Computed values

formula; space group; functional; remark; highest phonon wavenumber at q = 0 (without LO–TO splitting) [cm⁻¹]; expt.
RuHfSr2O6; I4/m; PBE; without LO-TO splitting; 782; -
NaBiSSe; R3m; PET-OMat-S (machine-learned potential); without LO-TO splitting; 218; -
AlAgCo; P3m1; EAM (force field); without LO-TO splitting; 277; -
Hf2MgN3I; P4/mmm; PET-OMat-S (machine-learned potential); without LO-TO splitting; 684; -
zinc tin trioxide; C2/m; PBE; without LO-TO splitting; 641; -
AlZnScO4; R3m; rigid-ion Morse (force field); without LO-TO splitting; 1052; -
FeRuV2; P4/mmm; SevenNet-l3i5 (machine-learned potential); without LO-TO splitting; 290; -
Zn3Hg2S4Se; Imm2; PET-MAD-S 1.6 (machine-learned potential); without LO-TO splitting; 299; -
Cd3SSeTe; Imm2; Stillinger-Weber (force field); without LO-TO splitting; 363; -
ZrNb2; Fmmm; ADP (force field); "doubtful: it relaxed to a cell whose proportions differ from the given one's by over 8%; without LO-TO splitting"; 185; -
NiCo2VSi2; Pmn2_1; MACE-MPA-0 (machine-learned potential); without LO-TO splitting; 388; -
Ni2Cu3Al5; Cm; PET-OMat-S (machine-learned potential); without LO-TO splitting; 379; -
MoTiSi2; Pmn2_1; SevenNet-l3i5 (machine-learned potential); without LO-TO splitting; 421; -
MgCaTe2; P3m1; PBEsol; without LO-TO splitting; 244; -
Al2Ru4NbTi; R-3m; PBE; without LO-TO splitting; 310; -
NiPtFe; P3m1; EAM (force field); without LO-TO splitting; 275; -
Ni2PtFe3; Cmmm; EAM (force field); without LO-TO splitting; 285; -
Bi2Sn2Ni3; C2/m; PBEsol; without LO-TO splitting; 204; -
Zn5S3SeTe; Imm2; Stillinger-Weber (force field); without LO-TO splitting; 452; -
β-indium(II) selenide; -; r2SCAN+D3(BJ); without LO-TO splitting; 228; highest zone-centre phonon = 227 cm⁻¹ (micro-Raman at room temperature)
BiSbSeTe2; R3m; PET-MAD-S 1.6+D3(BJ) (machine-learned potential); without LO-TO splitting; 176; -
Ge3C; P3m1; PBEsol; without LO-TO splitting; 657; -
Bi5SbSeTe8; Cm; PET-OMat-S+D3(BJ) (machine-learned potential); without LO-TO splitting; 151; -
Hg5S2Se2Te; Imm2; Stillinger-Weber (force field); without LO-TO splitting; 339; -